Simulation summary

Within optB86b-vdW, Pd3Ni3GeSi5 (space group P4mm) is found to have an E_f of -0.4 eV per atom. Measurements on Se (P21/c) at ambient pressure find a volume of 29.81 Å³/atom (299 K, diffraction). Within PET-OMat-S+D3(BJ) (machine-learned potential), Se (space group C2/m, #12) (pressurized to 8 GPa) (remark: doubtful) is found to have a mean atomic volume of 20 Å3/atom.